Calculated properties

At the r²SCAN+rVV10 level, LaTaO<sub>4</sub> [P2/c, monoclinic] ([001] axis strained by +1%, remaining dimensions unchanged) shows a m<sub>e</sub>* of 1.63 m_e. According to PET-MAD-S 1.6 (machine-learned potential), HfGeTiSiO8 [I-4m2] (at 5 GPa) has a mean atomic volume of 11 Å^3/atom. At the DFT-PBE level, rock-salt TiN [Fm-3m] (-2% biaxial strain in the (001) plane) shows a mean atomic volume of 9 Å^3/atom. In the lab, unstrained TiN (Fm-3m) shows a volume of 9.51 Å³/atom (diffraction). According to GFN1-xTB (tight binding), Ga<sub>5</sub>AlN<sub>6</sub> [P31m, trigonal] has a mean atomic volume of 13 Å^3/atom. At the DFT-PBEsol level, B4 MgSe (remark: without LO-TO splitting) shows a maximum zone-center phonon frequency (no LO-TO splitting) of 289 cm^-1. According to vdW-DF-cx, PbMgS<sub>2</sub> [R3m, rhombohedral] has a theoretical E<sub>g</sub>^dir of 1.738 eV. At the HSE06@PBE level, Ga<sub>2</sub>AlN<sub>3</sub> [P3m1, trigonal] (+2.4% axial strain in the [11-20] direction) shows a theoretical E<sub>g</sub>^dir of 3.834 eV. In experiments on Ga2AlN3 (alloy, P63mc), the band gap is 4.09 eV (film, photoluminescence peak). At the DFT-PBEsol level, CdZn<sub>2</sub>Se<sub>2</sub>Te [Imm2, orthorhombic] shows a mean atomic volume of 21 Å^3/atom. According to MACE-MPA-0+D3(BJ) (machine-learned potential), Nb2O5 [Pmmn] has a structural energy difference relative to the I4/mmm form of -186.3 meV per atom. According to PET-MAD-S 1.6 (machine-learned potential), Hg<sub>3</sub>NF<sub>3</sub> [Pm-3m, cubic] (remark: without LO-TO splitting) has a maximum zone-center phonon frequency (no LO-TO splitting) of 316 cm^-1. According to DFT-r2SCAN, MoPtNiAl<sub>3</sub> [Amm2, orthorhombic] has a formation enthalpy of -0.6 eV atom⁻¹. At the GFN1-xTB (tight binding) level, AlB3N2P2 [P3m1] (-1.2% biaxial strain in the (0001) plane) shows a density of states within about 0.2 eV of the Fermi energy of 0.168 states/eV per atom, a strain energy per atom of 6.203 meV per atom and an average in-plane stress (σ<sub>xx</sub> + σ<sub>yy</sub>)/2 (tensile > 0) of -7.684 GPa.